Computed values

1. intermetallic SrCaIr<sub>3</sub>Rh (space group R-3m, no. 166): r²SCAN lattice constant a 5.344 Å, lattice constant c 26.87 Å, density 12.10 g/cm³, mean distance to the nearest neighbour 2.834 Å
2. lanthanum nickel germanide (LaNiGe) (space group P6<sub>3</sub>/mmc, no. 194): r²SCAN volume 21.2 Å³ per atom
3. Ag2InGaO4 (space group P-3m1): r²SCAN median energy of the optical transitions 5.573 eV
4. kesterite-type CZTSe, +2.25% isotropic strain within the (110) plane: r²SCAN volume 23.8 Å³ per atom [expt.: unstrained Cu2ZnSnSe4 (I-42m): volume 22.93 Å³/atom (diffraction)]
5. Ta2Mn2Cr3Ru (space group Pmmm): MACE-MPA-0 (machine-learned potential) shear modulus (Hill average) 97.17 GPa, Young's modulus (Hill average) 250.4 GPa, Poisson's ratio (Hill average) 0.288, longitudinal speed of sound in a polycrystal 5.528 km/s, transverse speed of sound in a polycrystal 3.015 km/s, elastic Debye temperature 413.9 K
6. cadmium mercury zinc sulfide (Cd<sub>3</sub>HgZn<sub>4</sub>S<sub>8</sub>) (space group R3m, no. 160): HSE06 energy of formation -0.75 eV per atom
7. tungsten vanadium selenide (W<sub>3</sub>VSe<sub>8</sub>) (space group P-6m2, no. 187), -1.6% isotropic strain within the (10-10) plane: MS0 (remark: doubtful: so small a gap may close between the k-points) computed band gap 0.07 eV
8. Rb<sub>2</sub>PuO<sub>2</sub>Cl<sub>4</sub> (space group C2/m, no. 12), +1.6% isotropic strain within the (001) plane: PBEsol volume 26.7 Å³ per atom [expt.: unstrained Rb2PuO2Cl4 (C2/m): volume 26.12 Å³/atom (100 K, diffraction)]
9. LaAuCdAs2 (space group P3m1): vdW-DF2 bulk modulus 41 GPa
10. lithium tantalum oxide (Li<sub>7</sub>TaO<sub>6</sub>) (space group R3, no. 146), -0.5% isotropic strain within the (10-10) plane: PBEsol (remark: doubtful) mean electron mass 2.39 electron masses
11. aluminum vanadium niobium oxide (AlVNb<sub>2</sub>O<sub>8</sub>) (space group Cm, no. 8), ferromagnetic: PBEsol net moment 0.17 μB per atom
12. Ti3W3Al2C4 (space group P3m1), +1.6% uniaxial strain along [0001]: r²SCAN volume 12.3 Å³ per atom